{"compound": "GaSb3S6", "space_group": "P2_1/m", "method": "r²SCAN+rVV10", "atomic volume [Å³ per atom]": 26}
{"compound": "K2CdO2", "space_group": "P21/c", "method": "r²SCAN", "atomic volume [Å³ per atom]": 19, "lab value": "K2CdO2 (Pbcn): volume 19.20 Å³/atom (diffraction)"}
{"compound": "K4Hg2PoSe", "space_group": "I4_1/amd", "method": "r²SCAN+rVV10", "atomic volume [Å³ per atom]": 33}
{"compound": "Sr16AuZr7O32", "space_group": "P-1", "method": "PBEsol", "atomic volume [Å³ per atom]": 15}
{"compound": "Ti3WN5", "space_group": "R3m", "method": "r²SCAN", "atomic volume [Å³ per atom]": 11}
{"compound": "PbO2", "space_group": "P2/m", "method": "r²SCAN", "atomic volume [Å³ per atom]": 16, "lab value": "PbO2 (P42/mnm): volume 13.88 Å³/atom (diffraction)"}
{"compound": "Zn2Sb(BO3)3", "space_group": "P-3c1", "method": "r²SCAN+rVV10", "atomic volume [Å³ per atom]": 10}
{"compound": "Co2Ni2Pt5", "space_group": "I4/mmm", "method": "r²SCAN", "atomic volume [Å³ per atom]": 13}
{"compound": "Ca27PdC26Se9", "space_group": "P3m1", "method": "B3LYP", "atomic volume [Å³ per atom]": 20}
{"compound": "Ir4Ga3Ge4", "space_group": "R-3m", "method": "r²SCAN", "atomic volume [Å³ per atom]": 17}
{"compound": "HgZn2Ge3I12", "space_group": "P1", "method": "r²SCAN", "atomic volume [Å³ per atom]": 40}
{"compound": "Ca20PbHgSn6As6Se18", "space_group": "P-31m", "method": "PBEsol", "atomic volume [Å³ per atom]": 26}